DFT results

compound	symmetry	case	functional	result	expt.
N2SeS2O2	No. 15	at 0.5 GPa	DD-RSH-CAM	theoretical band gap 3.25 eV	-
MgZn3O4	No. 115	-	r²SCAN	density 5.004 g/cm³; mean distance to the nearest neighbour 1.969 Å; lattice constant a 3.230 Å; lattice constant c 9.047 Å; mean distance from the Mg site to its 4 nearest neighbours 1.963 Å	-
TaNbRu6	No. 123	-	HISS+SOC	theoretical band gap 0.00 eV	-
NbNi2	No. 71	-	r²SCAN	lattice constant a 2.804 Å; lattice constant b 3.489 Å; lattice constant c 7.878 Å; density 9.063 g/cm³; mean distance to the nearest neighbour 2.571 Å; shortest distance from Ni to its first shell of neighbours 2.561 Å	-
Ba3Lu4O9	No. 155	-	PBEsol	lowest optical phonon at the zone centre (negative if imaginary) 17.60 cm⁻¹; mean electronic relative permittivity 4.420; long-wavelength refractive index (mean over directions) 2.102; birefringence (extraordinary less ordinary index) 0.048	-
ScLa2Y	No. 119	-	mBEEF	mean Fermi velocity 2.469 10⁵ m/s	-
KAgMgS2	No. 13	-	SevenNet-l3i5 (machine-learned potential)	lowest optical phonon at the zone centre (negative if imaginary) 39.74 cm⁻¹	-
CuPb2P3	No. 44	-	PBEsol	volume 24.1 Å³ per atom	-
sulphur trioxide	No. 182	-	TM	volume 7.6 Å³ per atom	SO3 (Pna21): volume 14.34 Å³/atom (diffraction)
Ti6O	P-31m	+1.2% uniaxial strain along [0001]	r²SCAN	density of states within about 0.2 eV of the Fermi level 0.710 states/eV per atom; energy relative to the unstrained cell 1.818 meV/atom; uniaxial stress, positive in tension 2.947 GPa	-
WRu2Ag	Ama2	-	OFR2	density of states within about 0.2 eV of the Fermi level 0.786 states/eV per atom	-
ScNiF6	No. 148	at 1.5 GPa	r2SCAN+rVV10	volume 11.8 Å³ per atom	-